{"formula": "Ag2TeS", "sg": "P1", "case": "platinum on the silver site (site 3 of 4), 1 in 16", "xc": "DFT-HSE06", "computed maximum gap around the Fermi energy [eV]": 0.554, "computed energy separation between the highest filled and lowest empty states [eV]": 0.000}
{"formula": "wolframite nickel tungsten oxide", "xc": "B3LYP", "remark": "not the ground state", "computed maximum gap around the Fermi energy [eV]": 3.562, "computed energy separation between the highest filled and lowest empty states [eV]": 3.562, "highest spin moment of any atom [Bohr magnetons]": 1.697, "measured": "band gap = 2.97 eV (wolframite), ordered moment = 2.25 μB (single crystal, for Ni, single-crystal neutron diffraction)"}
{"formula": "Sr3In2P4", "sg": "Pnnm", "case": "thallium on the indium site, 25% Tl", "xc": "DFT-HSE06", "computed maximum gap around the Fermi energy [eV]": 1.086, "computed energy separation between the highest filled and lowest empty states [eV]": 1.086}
{"formula": "Ag3SbF12", "sg": "P-1", "case": "neutral fluorine vacancy (site 2 of 6), 32-atom cell", "xc": "DFT-HSE06", "computed maximum gap around the Fermi energy [eV]": 0.838, "computed energy separation between the highest filled and lowest empty states [eV]": 0.247, "highest spin moment of any atom [Bohr magnetons]": 0.644}